Computed values

1. Cu<sub>3</sub>AsS<sub>4</sub> (Pc, #7): r2SCAN reflectivity at 589 nm 16.54 %, refractive index at 589 nm 2.233, imaginary part of the refractive index at 589 nm 0.500, refractive index at 193 nm 2.332, imaginary part of the refractive index at 193 nm 1.625; vs lab value: Cu3AsS4 (enargite, Pmn21): refractive index 3.14 (greatest principal value)
2. RuB (P-6m2): PBEsol reflectivity at 589 nm 44.57 %, refractive index at 589 nm 3.591, imaginary part of the refractive index at 589 nm 2.199, refractive index at 193 nm 2.352, imaginary part of the refractive index at 193 nm 2.067
3. LuAgRb<sub>2</sub>F<sub>6</sub> (Fm-3m, #225): HSE06 reflectivity at 589 nm 3.275 %, refractive index at 589 nm 1.442, imaginary part of the refractive index at 589 nm 0.000, refractive index at 193 nm 1.543, imaginary part of the refractive index at 193 nm 0.019
4. IrB<sub>2</sub> (Pmmn, #59), at 20 GPa: TPSS reflectivity at 589 nm 54.47 %, refractive index at 589 nm 2.144, imaginary part of the refractive index at 589 nm 2.992, refractive index at 193 nm 2.370, imaginary part of the refractive index at 193 nm 1.764
5. BiLiO<sub>2</sub> (P4/nmm, #129): TPSS reflectivity at 589 nm 19.57 %, refractive index at 589 nm 2.454, imaginary part of the refractive index at 589 nm 0.523, refractive index at 193 nm 1.747, imaginary part of the refractive index at 193 nm 1.530
6. Sr<sub>3</sub>BaO<sub>8</sub> (Pmm2, #25), +3.38% shear strain between [001] and [100]: DD-r2SCANH reflectivity at 589 nm 4.965 %, refractive index at 589 nm 1.573, imaginary part of the refractive index at 589 nm 0.000, refractive index at 193 nm 1.755, imaginary part of the refractive index at 193 nm 0.006
7. BiInSb<sub>2</sub>S<sub>3</sub>Te<sub>3</sub> (Pm, #6): r2SCAN+D3(BJ) reflectivity at 589 nm 53.84 %, refractive index at 589 nm 5.049, imaginary part of the refractive index at 589 nm 2.676, refractive index at 193 nm 1.180, imaginary part of the refractive index at 193 nm 1.499
8. Al<sub>4</sub>Co<sub>3</sub>Pt (P4/mmm, #123), +1.5% uniaxial strain along [110]: r2SCAN reflectivity at 589 nm 45.62 %, refractive index at 589 nm 2.550, imaginary part of the refractive index at 589 nm 2.481, refractive index at 193 nm 2.397, imaginary part of the refractive index at 193 nm 2.190
9. Nb<sub>4</sub>O<sub>5</sub> (P4<sub>2</sub>/nmc, #137): r2SCAN reflectivity at 589 nm 42.02 %, refractive index at 589 nm 4.314, refractive index at 193 nm 1.779, imaginary part of the refractive index at 193 nm 1.220
10. Mo<sub>2</sub>V (P2<sub>1</sub>/m, #11): rMS-RPBEl reflectivity at 589 nm 61.12 %, refractive index at 589 nm 3.804, imaginary part of the refractive index at 589 nm 4.007, refractive index at 193 nm 0.799, imaginary part of the refractive index at 193 nm 2.979
11. Cr<sub>2</sub>AlTiN<sub>4</sub> (Pmm2, #25), at 4.5 GPa: PBEsol reflectivity at 589 nm 42.88 %, refractive index at 589 nm 2.830, imaginary part of the refractive index at 589 nm 2.269, refractive index at 193 nm 2.184, imaginary part of the refractive index at 193 nm 1.862
12. ZnCu<sub>3</sub>Mg<sub>2</sub>O<sub>6</sub> (Pm, #6): rev-vdW-DF2 (remark: doubtful: a missing or small moment may come from starting with too little spin, or none) reflectivity at 589 nm 31.77 %, refractive index at 589 nm 1.413, imaginary part of the refractive index at 589 nm 1.569, refractive index at 193 nm 1.841, imaginary part of the refractive index at 193 nm 0.828
13. AgLuKFrCl<sub>6</sub> (F-43m, #216): HSE06+BSE reflectivity at 589 nm 8.650 %, refractive index at 589 nm 1.833
14. NaO<sub>2</sub>I (C2/c, #15): PBEsol reflectivity at 589 nm 21.58 %, refractive index at 589 nm 2.634, imaginary part of the refractive index at 589 nm 0.481, refractive index at 193 nm 1.582, imaginary part of the refractive index at 193 nm 0.942
15. In2AlGaS4 (indium aluminum gallium sulfide) (P1): PBEsol reflectivity at 589 nm 32.84 %, refractive index at 589 nm 3.500, imaginary part of the refractive index at 589 nm 0.771, refractive index at 193 nm 1.660, imaginary part of the refractive index at 193 nm 1.916
16. SrCa2Te3 (P-3m1): HSE06+BSE reflectivity at 589 nm 23.16 %, refractive index at 589 nm 2.856
17. RuZrSi (P-62m, #189): SCAN reflectivity at 589 nm 53.37 %, refractive index at 589 nm 4.373, imaginary part of the refractive index at 589 nm 2.940, refractive index at 193 nm 1.768, imaginary part of the refractive index at 193 nm 1.845
18. IrLaSbO<sub>6</sub> (P312, #149), -4.5% biaxial strain in the (0001) plane: r2SCAN reflectivity at 589 nm 14.72 %, refractive index at 589 nm 2.244, imaginary part of the refractive index at 589 nm 0.021, refractive index at 193 nm 2.662, imaginary part of the refractive index at 193 nm 1.122
19. Ga<sub>2</sub>Co<sub>4</sub>WMg (P4/mmm, #123): MS0 (remark: doubtful) reflectivity at 589 nm 52.41 %, refractive index at 589 nm 4.320, imaginary part of the refractive index at 589 nm 2.830, refractive index at 193 nm 1.958, imaginary part of the refractive index at 193 nm 2.220
20. Al<sub>3</sub>Fe<sub>5</sub> (Cmmm, #65), -1.5% uniaxial strain along [001]: PBEsol reflectivity at 589 nm 57.62 %, refractive index at 589 nm 3.218, imaginary part of the refractive index at 589 nm 3.547, refractive index at 193 nm 1.825, imaginary part of the refractive index at 193 nm 1.978
21. alpha-Ga2O3 (R-3c), +2.25% shear strain between [11-20] and [1-100]: HSE06+BSE reflectivity at 589 nm 12.54 %, refractive index at 589 nm 2.096; vs lab value: Ga2O3 (R-3c): refractive index 2.01 (film, 269 nm, at 633 nm, spectroscopic ellipsometry)
22. Be<sub>3</sub>Pb<sub>3</sub>S<sub>2</sub>Se<sub>4</sub> (Cm, #8), +1.5% uniaxial strain along [010], other dimensions held: HSE06 (remark: doubtful: the k-mesh, or the interpolation on it, may be too coarse) reflectivity at 589 nm 26.51 %, refractive index at 589 nm 3.117, imaginary part of the refractive index at 589 nm 0.130
23. In<sub>4</sub>Ni<sub>6</sub>AgAu (P3m1, #156): PBEsol reflectivity at 589 nm 49.61 %, refractive index at 589 nm 2.330, imaginary part of the refractive index at 589 nm 2.722, refractive index at 193 nm 1.298, imaginary part of the refractive index at 193 nm 2.087
24. WBO4 (I-4): PBEsol reflectivity at 589 nm 7.523 %, refractive index at 589 nm 1.749, imaginary part of the refractive index at 589 nm 0.087, refractive index at 193 nm 1.373, imaginary part of the refractive index at 193 nm 1.018